Crystal; Symmetry; Case; lab value; Method; Remark; Result
MgZnSeTe; R3m; -; -; GGA-PBEsol; -; computed min. direct gap 1.523 eV
MgCoO2; Pmn21; -; -; r²SCAN+rVV10; not the ground state; "directional harmonic mean hole mass ⟨1/mh*⟩⁻¹ 3.442 m0; largest single-site spin moment (m_max) 2.415 μ_B"
alpha-B; R-3m; -0.8% biaxial strain in the (10-10) plane; unstrained B (R-3m): volume = 7.32 Å³/atom (diffraction); PET-MAD-S 1.6 (machine-learned potential); -; volume per atom 7.0 Å3/atom
ThAu2; P6/mmm; under 6 GPa pressure; -; r²SCAN; -; ΔV/V -4.749 %